DFT results

DFT-r2SCAN predicts that Sc2Pt3Zn (P21/m) has a density of 11.77 g/cm³, an energy above competing phases of 95 meV/atom, a cohesive energy of 5.47 eV/atom and a states at Fermi level of 0.46 per eV per atom.
When PtDySi (Pnma) is measured, the volume is 18.26 Å³/atom (diffraction). DFT-PBE predicts that PtDySi (P6<sub>3</sub>/mmc) has a volume of 20.1 Å³/atom.